Simulation summary

Formula	Space group	System	Functional	Remark	Result	observed
ZrTaVSi$_6$	#3	-	PBEsol	-	elastic Debye temperature θ$_D$ 621.5 K	-
ZnTiO$_3$	#2	-	r2SCAN	-	mean atomic volume 14.1 Å³ per atom	-
2H-Ge	-	under uniaxial strain of +2% in the [1$\bar{1}$00] direction, other dimensions fixed	LDA	-	frequency of the lowest Γ-point optical mode (negative values denote imaginary frequencies) 48.54 cm-1	-
anatase TiO2	I41/amd	+4.5% shear strain between [001] and [100]	r2SCAN	without LO-TO splitting	ω$_{max}$(Γ) 635 cm-1	unstrained TiO2 (anatase, I41/amd): highest zone-centre phonon 639 cm⁻¹ (powder, Raman)
Ga3N2As	P3m1	-	PBEsol+D3(BJ)	-	calculated electronic band gap 0.00 eV	-
NaMg$_2$AlS$_4$	#121	-	DSH	-	calculated electronic band gap 5.51 eV	-
TlAsF$_6$	#166	-	LDA	-	calculated direct band gap 4.059 eV	-
YSeF	#187	-	r2SCAN	-	lattice parameter a 3.973 angstrom; c 4.008 angstrom; density 5.663 g/cm³; mean nearest-neighbour distance 2.545 angstrom; mean separation ⟨d⟩ between selenium and its 12 closest neighbors 3.046 angstrom	-
Sr$_2$MgSb$_2$	#36	-	r2SCAN	-	harmonic mean of the directional hole effective masses 0.344 m_e	-
Ta$_4$Se$_3$S$_5$	#8	-	rVV10	without LO-TO splitting	ω$_{max}$(Γ) 339 cm-1	-
BaPt$_3$Ag$_2$	#191	in the BaPt$_3$Cu$_2$ lattice	OFR2	-	density of states within about 0.2 eV of the Fermi energy 0.510 states/eV per atom	-
TlOCl	#59	-	SCAN+rVV10	-	mean atomic volume 20.9 Å³ per atom	-
Sr2LaBiO6	R-3	on the lattice of Ca2LaBiO6	HSE06	-	mean nearest-neighbour distance 2.168 angstrom; mean distance between the strontium site and the 6 closest atoms 2.616 angstrom	-
Pd$_3$Pt$_3$GeSi$_2$	#174	-	BEEF-vdW	-	mean atomic volume 15.2 Å³ per atom	-
MgHg4S4Se	R3m	+1.6% biaxial strain in the (0001) plane	r2SCAN+D3(BJ)	-	mean atomic volume 26.0 Å³ per atom	-
Ba$_8$ZnCd$_3$	#12	-	PBEsol	-	mean atomic volume 42.7 Å³ per atom	-
MgPb4Te2S2Se	C2/m	-	r2SCAN	doubtful: the cell and its end members may not have kept one structure	enthalpy of mixing ΔH$_{mix}$ from the C2/m end members MgPb$_4$S$_4$Se and MgPb$_4$Te$_4$Se 35.11 meV atom⁻¹	-
Pt$_2$Cu$_3$	#166	-	HSE06	-	frequency of the lowest Γ-point optical mode (negative values denote imaginary frequencies) 42.96 cm-1	-
HfNbSi2C4	P3m1	-	PBEsol	-	B$_0$ 188 GPa	-
open-framework Si (Si24)	Cmcm	-	Tersoff (force field)	-	mean atomic volume 22.0 Å³ per atom	Si (Fd-3m): volume 20.02 Å³/atom (diffraction)
InGa3AlP5	R3m	-	SevenNet-l3i5 (machine-learned potential)	-	Hill-averaged shear modulus G$_H$ 36.74 GPa; aggregate Young's modulus Y (VRH) 93.34 GPa; second-order elastic constant C$_{11}$ 120.2 GPa; second-order elastic constant C$_{12}$ 41.86 GPa; second-order elastic constant C$_{13}$ 36.34 GPa; second-order elastic constant C$_{33}$ 140.4 GPa	-
MgGe$_2$HgTe$_4$	#10	-	vdW-DF3-opt1	-	density of states within about 0.2 eV of the Fermi energy 0.274 states/eV per atom	-
Mo$_2$TiSe$_6$	#12	-	rVV10	-	B$_0$ 42 GPa	-
Sn$_4$Ge$_3$Pb$_3$	#160	-	HSE06	-	mean atomic volume 33.2 Å³ per atom	-
Cu$_2$HgGeS$_3$Te	#8	-	PET-OMat-S (machine-learned potential)	-	Hill-averaged shear modulus G$_H$ 23.79 GPa; aggregate Young's modulus Y (VRH) 62.74 GPa; highest Γ-point phonon frequency of the simulation cell 329.2 cm-1; ν (Hill average) 0.319; speed of sound (longitudinal, polycrystalline) 3.939 km/s; isotropic aggregate V$_S$ 2.031 km/s	-
V$_4$SnN$_2$Se	#187	-	MS2	-	density of states within about 0.2 eV of the Fermi energy 0.524 states/eV per atom; spin polarization around the Fermi energy 17.78 %; highest spin moment of any atom 0.731 μB	-
V$_2$GaN MAX phase	-	-	SCAN+rVV10	-	density of states within about 0.2 eV of the Fermi energy 0.757 states/eV per atom	-
AuMg5	P-62m	-	PBEsol	-	second-order elastic constant C$_{33}$ 108.7 GPa; second-order elastic constant C$_{44}$ 34.05 GPa; ν (Hill average) 0.252; speed of sound (longitudinal, polycrystalline) 4.624 km/s; isotropic aggregate V$_S$ 2.664 km/s; elastic Debye temperature θ$_D$ 325.9 K	-
Mg$_3$Zn$_3$Y$_4$Mn$_2$	#139	-	LDA	-	density of states within about 0.4 eV of the Fermi energy 0.869 states/eV per atom; spin polarization around the Fermi energy -16.57 %; highest spin moment of any atom 3.962 μB	-
RhIn2	Cmc21	+3% uniaxial strain along [001], other dimensions held	HSE06	-	calculated electronic band gap 0.00 eV	-
Al$_5$P$_4$Sb	#160	in the Al$_5$As$_4$Sb lattice	PBEsol	without LO-TO splitting	ω$_{max}$(Γ) 416 cm-1	-
Li$_5$InO$_4$	#12	-	HSE06+BSE	-	E$_b$ (lowest direct exciton) 1.012 eV; energy of the first bright exciton 3.079 eV; n$_{BSE}$(589 nm) 1.992	-